vdW-DF2 gives tetragonal CoRh<sub>2</sub>Sb (I4/mmm) an orbital moment of the most magnetic element of 0.117 μB.
PBEsol+D3(BJ) predicts that hexagonal lithium peroxide (P6<sub>3</sub>/mmc) (started as wurtzite) (remark: doubtful: it includes the strain energy of another functional's geometry) has an energy relative to the P63/mmc structure of 591.4 meV/atom.
hybrid DFT (HSE06) predicts that Ruddlesden-Popper strontium orthotitanate (I4/mmm) has a calculated band gap of 3.51 eV. Experiment gives it a band gap of 3.33 eV (Ruddlesden-Popper n=1 layered perovskite, tetragonal, powder, UV-Vis diffuse reflectance).
r²SCAN+D3(BJ) gives NbW3S7Se (P3m1) (+0.75% biaxial strain in the (0001) plane) a volume of 18.8 Å³ per atom.
DFT (LDA) predicts that MgMnTeO6 (P312) (at 6 GPa) (remark: not the ground state) has a mean electron effective mass of 0.91 electron masses.
PET-MAD-S 1.6 (machine-learned potential) predicts that rhombohedral Cu<sub>6</sub>SrF<sub>8</sub> (R-3) has a volume of 12.4 Å³ per atom.
DFT (PBEsol) gives tetragonal Y<sub>2</sub>ZnSiN<sub>4</sub> (I-42m) (on the lattice of ZnY2GeN4) a shear modulus (Hill average) of 30.47 GPa, a Young's modulus (Hill average) of 83.59 GPa, an elastic constant C11 of 145.2 GPa, an elastic constant C12 of 85.82 GPa and an elastic constant C13 of 90.97 GPa.
DSH predicts that rhombohedral carbon dioxide (R-3c) has a calculated smallest direct gap of 12.31 eV.